crystal	space group	theory	result
triclinic Ir₆BiY₁₇O₃₆	P1	r2SCAN	electronic permittivity by r2SCAN 4.69
tetragonal SnPd₃Ba	I4mm	r2SCAN+rVV10	density 8.59 g/cm³; energy above competing phases 84 meV/atom; cohesive energy 4.39 eV/atom; states at Fermi level 0.30 per eV per atom
tetragonal ScLa₂Si₂ (001)	P4/mbm	r2SCAN+rVV10	surface energy 1.50 J/m²
monoclinic Zr₈N₅ (100)	C2/m	r2SCAN	surface energy 2.40 J/m²
rhombohedral MoGaF₆	R3̄	r2SCAN+U	shear modulus 32 GPa; Young's modulus 74 GPa
AgZn3InS5	P1	r2SCAN+rVV10	flatness of the equilibrium shape 1.21; share of the equilibrium shape on its main form of face 20 %
YAP (yttrium monoaluminate)	-	an estimate of Ce³⁺'s light (PBEsol ΔSCF and a learned potential's force constants)	estimated Stokes shift of Ce³⁺ 0.20 eV; estimated width of each of Ce³⁺'s two emission bands at 300 K 182 meV
orthorhombic Cu₂Tl₂S₃	Pnma	HSE06	calculated least direct gap 0.85 eV; calculated band gap with spin-orbit coupling 0.85 eV